DFT results

1. CSi7 (P-4m2), uniaxially strained by +1.5% along [110]: GFN1-xTB (tight binding) volume 19 Å3/atom
2. VZrS3Se (Pm): rVV10 volume 21 Å3/atom
3. Sr3Li2Fe2O5Se2 (I4/mmm): DFT (r2SCAN) volume 15 Å3/atom
4. Co2Pd2Ni3 (Cm): SevenNet-l3i5 (machine-learned potential) volume 12 Å3/atom
5. NiPt9Ta2 (P4/mmm): hybrid DFT (HSE06) (remark: doubtful) volume 15 Å3/atom
6. Pt9CoW2 (P4/mmm): HISS volume 15 Å3/atom
7. SiN2 (Pa-3), -1.2% (001) biaxial strain: PET-OMAD-S+D3(BJ) (machine-learned potential) volume 7 Å3/atom
8. B7N4P3 (I-4m2): PET-MAD-S 1.6 (machine-learned potential) volume 8 Å3/atom
9. Sr3SiS (Pm-3m): hybrid DFT (HSE06) volume 35 Å3/atom
10. C2H8ClNOSi (P-1): HSE06+D3(BJ) volume 11 Å3/atom
11. MgCaSr2Cl8 (Cmmm): DFT (PBEsol) volume 28 Å3/atom
12. ZnCo (Pmmn): hybrid DFT (HSE06) (remark: doubtful: it relaxed to a cell whose proportions differ from the given one's by over 8%) volume 13 Å3/atom
13. C18Br6 (Fdd2), at 3 GPa: vdW-DF2 volume 18 Å3/atom; vs lab value: C18Br6 (Fdd2) at ambient pressure: volume 19.28 Å³/atom (150 K, diffraction)
14. GaPtNb (P-62m): PET-OMAD-S (machine-learned potential) volume 16 Å3/atom
15. C6H6Cl6FeO9Ru2 (P-1), under an applied pressure of 0.5 GPa: r2SCAN+rVV10 volume 15 Å3/atom; vs lab value: C6H6Cl6FeO9Ru2 (P-1) at ambient pressure: volume 16.04 Å³/atom (120 K, diffraction)
16. ZnCu2GeS4 (Ama2), -3% (001) biaxial strain: PET-MAD-S 1.6 (machine-learned potential) volume 18 Å3/atom